Within DFT (r2SCAN), Gd₇MnSc₈O₁₆ (space group R3̄m, rhombohedral) is found to have a calculated band gap of 0.00 eV.
spinel Y₂MgTe₄ was studied in hybrid DFT (HSE06), where its calculated band gap equals 1.30 eV.
orthorhombic LaInO3 (space group Pnma) (start: r²SCAN) was studied in GW (G0W0@r2SCAN), where its calculated band gap equals 4.73 eV.
Within PBE0, MgAl₂GeN₄ (space group I4̄2m, tetragonal) is found to have a calculated band gap of 5.46 eV.
NH4NO3 (space group P-421m) was studied in r2SCAN+rVV10, where its calculated band gap equals 3.65 eV.
Within DFT (r2SCAN), SrB₄S₇ (space group Pmn2₁, orthorhombic) is found to have a calculated band gap of 3.22 eV.
Mg₃Al₂N₄ (space group C2/c, monoclinic) was studied in DD-r2SCANH, where its calculated band gap equals 5.08 eV.
Within hybrid DFT (HSE06), (H3O)2HfF6 (space group P-3m1) is found to have a calculated band gap of 9.42 eV.
Within hybrid DFT (HSE06), monazite-type strontium selenate is found to have a calculated band gap of 5.97 eV.
Within hybrid DFT (HSE06), titanium(IV) carbonate (space group R3̄, rhombohedral) is found to have a calculated band gap of 3.85 eV.
Within hybrid DFT (HSE06), K₅Se₃ (space group I4/m, tetragonal) is found to have a calculated band gap of 1.54 eV.
Within DFT (r2SCAN), MgHfN₂ (space group R3̄m, rhombohedral) (non-spin-polarized) is found to have a calculated band gap of 1.58 eV.
YFe(BO3)2 (space group R-3) was studied in hybrid DFT (HSE06), where its calculated band gap equals 3.96 eV.
CdSiAsP (space group Cc, monoclinic) was studied in hybrid DFT (HSE06), where its calculated band gap equals 1.79 eV.
Within r2SCAN+U, AlTi7F24 (space group P-1) is found to have a calculated band gap of 1.36 eV.
hexagonal diamond Si (space group P63/mmc) was studied in DFT (r2SCAN), where its calculated band gap equals 0.62 eV. Experiment gives Si (P63/mmc) a band gap of 1.2 eV (4-layer polytype, optical transmission).
BaCaSi (space group Pnma, orthorhombic) was studied in hybrid DFT (HSE06), where its calculated band gap equals 0.66 eV.
Within G0W0 with spin-orbit coupling, Ag₇InAl₈S₁₆ (space group I4̄, tetragonal) is found to have a calculated band gap of 1.47 eV.
Within hybrid DFT (HSE06), Gd4Si2O7Se3 (space group I41/amd) is found to have a calculated band gap of 3.07 eV.
Within DFT (r2SCAN), fcc platinum (non-spin-polarized) is found to have a calculated band gap of 0.00 eV. When Pt (Fm-3m) is measured, the band gap is 0 eV (a metal, no gap).
Zn₃BeS₄ (space group I4̄2m, tetragonal) was studied in r2SCAN+rVV10, where its calculated band gap equals 3.36 eV.
Within hybrid DFT (HSE06), Ag₂InGaSe₄ (space group I4̄, tetragonal) is found to have a calculated band gap of 1.16 eV. As measured, AgGa0.5In0.5Se2 (alloy, I-42d) has a band gap of 1.4 eV (optical transmission edge).
Hf₇Ru(P₂O₇)₈ (space group P1, triclinic) was studied in DFT (r2SCAN), where its calculated band gap equals 0.70 eV.
Within G0W0 with spin-orbit coupling, BaP₃ (space group C2/m, monoclinic) is found to have a calculated band gap of 1.38 eV.
Mg₅Ta₄O₁₅ (space group P3̄c1, trigonal) was studied in hybrid DFT (HSE06), where its calculated band gap equals 4.31 eV.
Within DD-RSH-CAM with spin-orbit coupling, Ca₂Hf₇O₁₆ (space group R3̄, rhombohedral) is found to have a calculated band gap of 7.10 eV.
alpha-titanium monoxide was studied in DFT (r2SCAN), where its calculated band gap equals 0.00 eV.
Within hybrid DFT (HSE06), K2PbO3 (space group Cmc21) is found to have a calculated band gap of 2.74 eV.
Within DFT (r2SCAN), Pt₉Ag₁₇P (space group R3m, rhombohedral) (non-spin-polarized) is found to have a calculated band gap of 0.00 eV.
Within DFT (r2SCAN), ordered AuIn₀.₅Ga₀.₅ (space group P2₁/m, monoclinic) is found to have a calculated band gap of 0.00 eV.
HfW2O8 (space group P213) (start: r²SCAN) was studied in GW (G0W0@r2SCAN), where its calculated band gap equals 6.34 eV.
Within r2SCANh, BaPtTeO₆ (space group P312, trigonal) is found to have a calculated band gap of 3.64 eV.